Computed values

rutile titania (at the r2SCAN geometry) was studied in PBE0, where its calculated E_g (direct) equals 4.14 eV. Experiment gives it a smallest direct gap of 3.2 eV (rutile).
Within vdW-DF-cx, lithium azide in C2/m is found to have a cell volume per atom of 10.8 Å^3/atom.
calciotantite (CaTa4O11) (at the r2SCAN geometry) was studied in HISS, where its calculated E_g (direct) equals 6.01 eV. Experimentally, it has a band gap of 4.4 eV (powder).
Na2Ti2As2O in I4/mmm was studied in PBE0, where its calculated E_g (direct) equals 1.16 eV.
Within PBE0, LiNb3O8 in P21/c is found to have a lattice constant a of 7.482 Å, a lattice parameter b of 5.016 Å, a lattice parameter c of 15.314 Å and a lattice angle β of 107.24 deg. Experimentally, it has a = 7.459, b = 5.034, c = 15.27 Å (crystal structure determination, on the paper's own axes).
Within HSE06, Li(H2SeO3)(HSeO3) in Pc (on the r2SCAN structure) is found to have a calculated E_g (direct) of 5.95 eV. Measurements on it find an optical gap of 4.9 eV (single crystal, 293 K, optical absorption edge).
Y2Mo4O15 in P21/c (on the r2SCAN structure) was studied in evGW0, where its calculated energy gap equals 6.12 eV. Measurements on Y2Mo4O15 (P21/c) find a band gap of 3.5 eV (monoclinic, powder, UV-vis diffuse reflectance).
skutterudite iridium triantimonide (at the r2SCAN geometry) was studied in HSE06 with spin-orbit coupling, where its calculated E_g (direct) equals 0.69 eV.
Within PBEsol, pyrite-type platinum diantimonide in Pa-3 is found to have a bulk modulus B of 121 GPa.
Within optB88-vdW, rutile iridium dioxide is found to have an E_f of -1.03 eV/atom. Experiment gives it a formation enthalpy of -0.86 eV/atom.
brucite Mg(OH)2 in P-3m1 was studied in MS2, where its calculated energy gap equals 4.87 eV.
Within PBE0, Na2ZnSn2S6 in Fdd2 is found to have a calculated E_g (direct) of 3.57 eV. Experiment gives it a band gap of 2.71 eV (orthorhombic).
Within optB86b-vdW, rock salt rubidium fluoride is found to have a lattice constant a of 5.635 Å. In the lab, it shows a = 5.64 Å (298 K).
silver(I) molybdate in Fd-3m was studied in BLYP (remark: without LO-TO splitting), where its top zone-centre optical mode equals 816 cm⁻¹. Experimentally, Ag2MoO4 (Fd-3m) has a highest zone-centre phonon of 873 cm⁻¹ (powder, micro-Raman).
karrooite (magnesium dititanate) was studied in r²SCAN, where its bulk modulus B equals 179 GPa. In the lab, it shows a bulk modulus of 158 GPa (karrooite, pseudobrookite type, disordered cations, isothermal, K' fixed at 4, high-pressure X-ray diffraction).
β-FeB in Pnma was studied in r2SCAN+D3, where its single-crystal elastic constant C33 equals 475 GPa, its single-crystal elastic constant C44 equals 198 GPa and its single-crystal elastic constant C66 equals 203 GPa.
α′-NaV2O5 was studied in revPBE, where its lattice constant a equals 3.620 Å, its lattice parameter b equals 11.454 Å and its lattice parameter c equals 5.311 Å. Measurements on it find a = 11.316, b = 3.611, c = 4.797 Å (alpha' high-temperature orthorhombic, 300 K, X-ray diffraction, on the paper's own axes).
Within LAK, alpha-MgH2 in P42/mnm (on the r2SCAN structure) is found to have a calculated energy gap of 4.67 eV.
Within LDA, Ti3AlC2 in P63/mmc is found to have a longitudinal wave velocity v_l of 9.03 km/s, a speed of sound (shear) of 5.59 km/s and a Debye temp. of 798 K. In the lab, it shows a longitudinal speed of sound of 8.88 km/s (polycrystal, ultrasonic pulse-echo), a transverse speed of sound of 5.44 km/s (312 MAX phase) and a Debye temperature of 758 K (312 MAX phase, from elastic constants).
rock-salt HfC in Fm-3m was studied in vdW-DF3-opt2, where its shear modulus (isotropic average) equals 188 GPa, its Young's modulus of a randomly oriented polycrystal equals 451 GPa, its aggregate Poisson's ratio equals 0.199, its single-crystal elastic constant C11 equals 539 GPa, its single-crystal elastic constant C12 equals 105 GPa and its single-crystal elastic constant C13 equals 105 GPa. Experiment gives it a shear modulus of 193 GPa (polycrystal, 298 K, C/Hf 0.967, adjusted to zero porosity), a Young's modulus of 414 GPa, a Poisson's ratio of 0.166 (polycrystal, 95% dense, 298 K), a C11 of 500 GPa (B1 NaCl, 298 K) and a C12 of 114 GPa (B1 NaCl, 298 K).
L21 Ni2VGa was studied in HSE06, where its magnetic moment per atom equals 0.99 μB per atom.
K3Nb2AsSe11 in Cc was studied in HSE06, where its E_f equals -0.82 eV/atom.
Within optB88-vdW, manganese selenophosphate in R-3 is found to have an E_f of -0.26 eV/atom.
Within LDA, orthorhombic germanium(IV) sulfide is found to have a cell volume per atom of 23.9 Å^3/atom. Experiment gives GeS2 (Fdd2) a volume of 24.82 Å³/atom (diffraction).
alpha-caesium antimony chloride in P321 was studied in revPBE+D3, where its cell volume per atom equals 34.3 Å^3/atom. In the lab, Cs3Sb2Cl9 (P321) shows a volume of 33.68 Å³/atom (diffraction).
Li2Pt3B in P4_332 was studied in r²SCAN, where its cohesive energy equals 5.00 eV/atom.
α-Bi2O2(SeO3) in Aem2 was studied in PBE0, where its calculated E_g (direct) equals 5.12 eV.
Within BEEF-vdW, BGSe in Pc is found to have a cell volume per atom of 28.4 Å^3/atom. When BaGa4Se7 (Pc) is measured, the volume is 26.01 Å³/atom (93 K, diffraction).
Nd10OSe14 in I4_1/acd was studied in BLYP, where its cell volume per atom equals 27.5 Å^3/atom. Measurements on it find a volume of 25.10 Å³/atom (293 K, diffraction).
CuNb3O8 in P2_1/c was studied in PBEsol, where its lattice constant a equals 7.483 Å, its lattice parameter b equals 5.032 Å, its lattice parameter c equals 15.224 Å and its lattice angle β equals 107.46 deg. In experiments on it, a = 7.536 Å (powder X-ray diffraction, on the paper's own axes).
Li2In2SiSe6 in Cc was studied in B3LYP, where its E_f equals -0.91 eV/atom.
NaYTe4O10 in P4_2/nbc was studied in r2SCAN0, where its cell volume per atom equals 16.6 Å^3/atom. In the lab, it shows a volume of 16.82 Å³/atom (298 K, diffraction).